Simulation summary

| compound | space group | case | functional | remark | result | experiment |
|---|---|---|---|---|---|---|
| triclinic ordered Mg0.125Cd0.75Hg0.125Te | P1 | neutral vacancy on the Te sublattice (site 7 of 8), 32-atom cell, from the pure elements | PBEsol | - | formation energy 2.56 eV | - |
| InSiTe3 | P-31m | - | HSE06+D3(BJ) | - | calculated widest gap near the Fermi level 1.109 eV; calculated gap between filled and empty levels 1.109 eV | - |
| cubic MnCo2Al | Fm-3m | - | r2SCAN | - | density of states within about 0.4 eV of the Fermi level 0.740 states/eV per atom; spin polarisation near the Fermi level 24.56 %; largest spin moment on one atom 2.919 μB | - |
| monoclinic HfO2 | C2/m | (100) facet, 10.3 Å film | PBEsol | - | surface energy 1.13 J/m2 | - |
| monoclinic Rb4Au2O | C2/m | (010) facet, 10.8 Å film | PBEsol | - | surface energy 0.22 J/m2 | - |
| AgCu3In | P-1 | (001) surface, 18.2 Å film | PBEsol | - | surface energy 1.12 J/m2 | - |
| orthorhombic LaAlO3 | Imma | - | PBEsol | - | volume 10.8 Å³/atom | LaAlO3 (Pm-3m): volume = 11.11 Å³/atom (diffraction) |
| rhombohedral VTi3C3N | R3m | (11-20) facet, 7.5 Å film | HISS | doubtful: it includes the strain energy of another functional's geometry | surface energy 3.72 J/m2 | - |